Computed values

1. BrClTi [P4/nmm, No. 129]: SCAN net spin moment 0.67 μ_B/atom
2. N6Sc5Y [Pmmm, No. 47], biaxially strained by -2% in the (001) plane: DFT (r2SCAN) length of lattice vector a 3.168 Å, b-axis length 4.499 Å, length of lattice vector c 9.816 Å, mass per unit volume 4.720 g/cc, ⟨dNN⟩ 2.240 Å, minimum distance from N to its nearest neighbors 2.226 Å
3. ordered Cd0.75Zn0.25Se [Pm, No. 6], P = 4 GPa: Stillinger-Weber (force field) (remark: without LO-TO splitting) highest optical phonon frequency at Γ 324 cm^-1
4. KLaPt2Sb2 [Pmm2]: DFT (PBE) longest K bond length in the first coordination shell 3.503 Å
5. AsB3Sb2 [P3m1, No. 156]: HSEsol computed E_gap 0.92 eV
6. indium mononitride: rSCAN V/N 15.6 A^3/atom [expt.: volume 15.39 Å³/atom (diffraction)]
7. InGaSe2, sheet, +1% biaxial strain in its plane: PBE+D3(BJ) VBM depth below vacuum 5.56 eV
8. KLaNb2O6 [P4/mmm, No. 123], +5.4% [001]/[100] shear strain: r²SCAN+SOC near-Fermi-level density of states (DOS, window half-width ≈ 0.2 eV) 0.288 states/eV per atom
9. C3Si2Ta [P3m1, No. 156]: DFT (PBEsol) V/N 11.5 A^3/atom
10. HfSe4Ta [P-3m1, No. 164], +2.4% [11-20]/[0001] shear strain: rev-vdW-DF2 near-Fermi-level density of states (DOS, window half-width ≈ 0.2 eV) 0.398 states/eV per atom, E_strain 0.679 meV/atom, σ_shear 0.387 GPa
11. CoFe2Pd [P4/mmm, No. 123]: DFT-LDA near-Fermi-level density of states (DOS, window half-width ≈ 0.4 eV) 0.902 states/eV per atom, spin polarisation near the Fermi level -59.10 %, highest spin magnetic moment among all atomic sites 2.869 Bohr magnetons
12. BrISn [P3m1, No. 156]: GW (G₀W₀@LDA) computed Eg^dir 2.833 eV
13. Hf2Zr2TiN5 [Immm]: DFT (r2SCAN) near-Fermi-level density of states (DOS, window half-width ≈ 0.2 eV) 0.329 states/eV per atom
14. calcite calcium carbonate, P = 6 GPa: PBE0@PBE computed Eg^dir 8.197 eV
15. A15 triniobium aluminide [Pm-3n, No. 223]: PET-OMAD-S (machine-learned potential) enthalpy of formation -0.18 eV per atom [expt.: formation enthalpy -77 kJ/mol (powder, 298 K, Knudsen effusion vapour pressure)]
16. MgZn13 [Fm-3c]: SevenNet-l3i5 (machine-learned potential) polycrystalline longitudinal sound velocity 3.635 km s⁻¹, S-wave velocity of the polycrystalline material 1.369 km s⁻¹, Debye temperature from elastic constants 182.2 K
17. ClTa2 [C2/m, No. 12]: LAK near-Fermi-level density of states (DOS, window half-width ≈ 0.2 eV) 0.654 states/eV per atom, average vF 4.101 10⁵ m/s
18. spinel cobalt(II,III) sulfide, (001)-plane biaxial strain: +2.25%, cell clamped out of plane: DFT (PBE) near-Fermi-level density of states (DOS, window half-width ≈ 0.4 eV) 0.663 states/eV per atom
19. magnesium metastannate [R32, No. 155], [11-20] axis strained uniaxially by +1.2%: rigid-ion Morse (force field) V/N 11.4 A^3/atom
20. briartite (Cu2FeGeS4): revPBE net spin moment 0.48 μ_B/atom
21. ordered Mg0.5Cd0.25Zn0.25O [P4/mmm, No. 123]: DFT (PBEsol) length of lattice vector a 4.400 Å, length of lattice vector c 4.402 Å, mass per unit volume 5.658 g/cc, ⟨dNN⟩ 2.200 Å, minimum distance from Mg to its nearest neighbors 2.200 Å, longest Mg bond length in the first coordination shell 2.201 Å
22. ordered Si0.5Ge0.5 [P6_3/mmc, No. 194]: DFT (PBE) enthalpy of formation 0.35 eV per atom
23. In2BAlAs4 [P3m1]: GFN1-xTB (tight binding) V/N 21.8 A^3/atom
24. Ti3Se4Te2, sheet: PET-MAD-S 1.6 (machine-learned potential) (remark: doubtful: it includes the strain energy of another functional's geometry) enthalpy of formation -1.14 eV per atom
25. δ′-NbN [P63/mmc], +3% biaxial strain in the (0001) plane: DFT (r2SCAN) out-of-plane strain normal to (0001) -1.450 %
26. rutile hafnium(IV) oxide: HSE06@PBE computed Eg^dir 5.818 eV [expt.: HfO2 (monoclinic, P21/c): smallest direct gap 5.61 eV (powder, 300 K, diffuse reflectance)]
27. boron nitride, ultrathin sheet, ε_biax = +1.6% in plane: DFT (PBEsol) lowest ω_opt(Γ) (< 0 if imaginary) 805.3 cm^-1
28. BiPd5Sn [R3m, No. 160]: DFT (PBE) V/N 18.6 A^3/atom
29. Co2CuNi [P4/mmm, No. 123]: LAK net spin moment 1.12 μ_B/atom
30. MoN2V [P-3m1, No. 164], biaxially strained by +3% in the (0001) plane: DFT (PBEsol) V/N 9.5 A^3/atom
31. NbPdSe6Ta, ultrathin sheet, cell parameters taken from PdTaNbS6: rVV10 work function 4.99 eV
32. matlockite (PbFCl) [P4/nmm], -1.5% uniaxial strain along [001]: DFT (PBEsol) V/N 19.8 A^3/atom [expt.: unstrained PbFCl (P4/nmm): volume 20.40 Å³/atom (diffraction)]